{"compound": "Zn2PtMn", "space_group": "P4/mmm, #123", "system": "under an applied pressure of 2.5 GPa", "method": "DFT-r2SCAN", "a-axis length [angstrom]": 3.787, "unit-cell parameter c [angstrom]": 3.905, "density ρ [g/cc]": 11.29, "average nearest-neighbour interatomic distance [angstrom]": 2.678, "mean bond length between the Zn site and its 12 nearest neighbours [angstrom]": 2.706}
{"compound": "21R-SiC", "space_group": "R3m", "system": "-1% uniaxial strain along [1-100]", "method": "DFT-PBEsol", "a-axis length [angstrom]": 3.060, "unit-cell parameter c [angstrom]": 52.94, "density ρ [g/cc]": 3.238, "average nearest-neighbour interatomic distance [angstrom]": 1.877, "min. Si–1NN distance [angstrom]": 1.876, "longest center-to-vertex distance in the Si coordination polyhedron [angstrom]": 1.893, "lab value": "unstrained SiC (21R, R3m): a = 3.073, c = 52.78 Å; unstrained SiC (2H wurtzite, P63mc): density 3.2 g/cm³ (single crystal, X-ray density, X-ray diffraction)"}
{"compound": "Sn2SrSe3", "space_group": "Immm, #71", "system": "uniaxial [010] strain of -2.4%", "method": "DFT-HSE06", "a-axis length [angstrom]": 4.340, "b [angstrom]": 5.955, "unit-cell parameter c [angstrom]": 13.05, "density ρ [g/cc]": 5.533, "average nearest-neighbour interatomic distance [angstrom]": 2.978, "min. Se–1NN distance [angstrom]": 2.977}
{"compound": "CaLa2Zn6", "space_group": "P6/mmm", "system": "+1.5% uniaxial strain along [0001]", "method": "DFT-r2SCAN", "a-axis length [angstrom]": 7.811, "unit-cell parameter c [angstrom]": 3.856, "density ρ [g/cc]": 5.788, "average nearest-neighbour interatomic distance [angstrom]": 2.790, "min. Ca–1NN distance [angstrom]": 3.209, "longest center-to-vertex distance in the Ca coordination polyhedron [angstrom]": 3.209}
{"compound": "Bi2FeSrO6", "space_group": "R3, #146", "system": "uniaxial [0001] strain of +2%", "method": "DFT-r2SCAN", "a-axis length [angstrom]": 5.745, "unit-cell parameter c [angstrom]": 15.51, "density ρ [g/cc]": 7.385, "average nearest-neighbour interatomic distance [angstrom]": 2.145, "min. Bi–1NN distance [angstrom]": 2.210, "longest center-to-vertex distance in the Bi coordination polyhedron [angstrom]": 2.404}
{"compound": "C4H5N3O5", "space_group": "P-1, #2", "system": "(001)-plane biaxial strain: -0.75%", "method": "HSE06+D3", "a-axis length [angstrom]": 6.149, "b [angstrom]": 6.862, "unit-cell parameter c [angstrom]": 8.348, "density ρ [g/cc]": 1.782, "average nearest-neighbour interatomic distance [angstrom]": 1.136, "min. O–1NN distance [angstrom]": 0.970, "lab value": "C4H5N3O5 (P-1): a = 6.302, b = 6.923, c = 8.233 Å (single crystal, 170 K, single-crystal X-ray diffraction, on the paper's own axes)"}
{"compound": "AlLaO", "space_group": "P4/nmm, #129", "system": "(001)-plane biaxial strain: -1%", "method": "DFT-r2SCAN", "a-axis length [angstrom]": 3.954, "unit-cell parameter c [angstrom]": 8.535, "density ρ [g/cc]": 4.528, "average nearest-neighbour interatomic distance [angstrom]": 2.541, "min. Al–1NN distance [angstrom]": 2.935, "longest center-to-vertex distance in the Al coordination polyhedron [angstrom]": 2.935}
{"compound": "Hg4SSe2Te", "space_group": "R3m", "system": "-1.5% biaxial strain in the (10-10) plane", "method": "DFT-r2SCAN", "a-axis length [angstrom]": 4.443, "unit-cell parameter c [angstrom]": 42.54, "density ρ [g/cc]": 7.801, "average nearest-neighbour interatomic distance [angstrom]": 2.647, "longest center-to-vertex distance in the Te coordination polyhedron [angstrom]": 2.819, "strain perpendicular to the (10-10) plane [%]": 1.754}